We ran SevenNet-0 (machine-learned potential) on InAlSbBi [R3m] and found that its volume is 35.2 Å^3/atom. We ran PBEsol+D3(BJ) on beta-HgS [F-43m] and found that its volume is 24.6 Å^3/atom. When it is measured, the volume is 25.05 Å³/atom (diffraction). When cubic Mg8SiGe3 [Pm-3m] is calculated with PBE, the volume is 21.8 Å^3/atom. We ran PBE on tetragonal HfSnO4 [P-421m] and found that its volume is 12.7 Å^3/atom. We ran r2SCAN on cubic Rb2SiF6 [Fm-3m] and found that its volume is 16.4 Å^3/atom. We ran r2SCAN on orthorhombic TiW [Cmmm] and found that its volume is 16.0 Å^3/atom. When rhombohedral BiAsSeTe2 [R3m] is calculated with MACE-MPA-0+D3(BJ) (machine-learned potential), the volume is 28.8 Å^3/atom. When Pt2Ni2Si3Ge [I4mm] is calculated with PBEsol, the volume is 13.3 Å^3/atom. We ran rev-vdW-DF2 on rhombohedral LaIr3 [R-3m] and found that its volume is 18.7 Å^3/atom. We ran LDA on orthorhombic Ni2GeSi [Pmn21] and found that its volume is 12.2 Å^3/atom. We ran PBE+D3(BJ) on rhombohedral TiZrNTe2 [R3m] and found that its volume is 19.3 Å^3/atom. When In2Bi [P-6m2] is calculated with PBEsol, the volume is 27.8 Å^3/atom. When Cr3Si [Pm-3n] is calculated with MACE-MPA-0 (machine-learned potential), the volume is 11.4 Å^3/atom. In the lab, Cr3Si (Pm-3n) shows a volume of 11.81 Å³/atom (diffraction). We ran PBEsol on trigonal CuZnO2 [P3m1] and found that its volume is 11.5 Å^3/atom. We ran PBEsol on tetragonal ZnCdS2 [P-4m2] and found that its volume is 21.8 Å^3/atom. When cubic LiAg3 [Pm-3m] is calculated with PET-MAD-S 1.6 (machine-learned potential), the volume is 16.6 Å^3/atom.